DFT results

Formula  Symmetry  Case  Method  Remark  Result  observed
ScInS2  P6_3/mmc, hexagonal  -  PBEsol+D3(BJ)-ATM  -  softest optical mode frequency at q = 0 (negative if unstable) 41.20 cm-1  -
Pb4ZnSSe4  R3m, rhombohedral  -  HSE  -  theoretical lowest direct band-gap energy E_dir 1.837 eV  -
Zn4SSe2Te  P-4m2  -  MN12-SX  -  theoretical lowest direct band-gap energy E_dir 2.057 eV  -
Ta2NbWMo2  Cmmm, orthorhombic  -  optPBE-vdW  -  formation energy from the elements -0.1 eV per atom  -
Zr3RhGa5  P-62m, hexagonal  -  vdW-DF-cx  -  DOS within ~0.2 eV of EF 0.392 states/eV per atom  -
TiNb2Al9  Fmmm, orthorhombic  -  HSE  -  DOS within ~0.4 eV of EF 0.225 states/eV per atom; G_VRH 109.0 GPa; isotropic Young's modulus in the Voigt–Reuss–Hill (VRH) scheme 255.2 GPa; ω_max(Γ) of the simulation cell 385.9 cm-1; mixing energy relative to TiAl3 and NbAl3 in the I4/mmm structure 3.288 meV atom⁻¹; Poisson's ratio νH in the Hill approximation 0.171  -
GaB2P3  P3m1, trigonal  -1.6% biaxial strain in the (0001) plane  r²SCAN  without LO-TO splitting  ω_max(Γ) 768 cm-1  -
LiRuPdIn  F-43m, cubic  -  GGA-PBEsol  -  formation energy from the elements -0.1 eV per atom  -
Al2Te3  Imm2, orthorhombic  -  PET-MAD-S 1.6 (machine-learned potential)  -  cell volume per atom 32 Å^3/atom  -
NbRhNi  P63/mmc  -  HSE  -  DOS within ~0.2 eV of EF 0.216 states/eV per atom; G_VRH 85.43 GPa; isotropic Young's modulus in the Voigt–Reuss–Hill (VRH) scheme 230.4 GPa; elastic modulus C11 394.7 GPa; elastic modulus C12 252.5 GPa; elastic modulus C13 128.6 GPa  -
Mo2N  Pmmn, orthorhombic  -  LDA  -  cell volume per atom 12 Å^3/atom  Mo2N (I41/amd): volume = 11.76 Å³/atom (diffraction)
TaNb3V2C3  P3m1, trigonal  -  HSE  -  DOS within ~0.2 eV of EF 0.270 states/eV per atom  -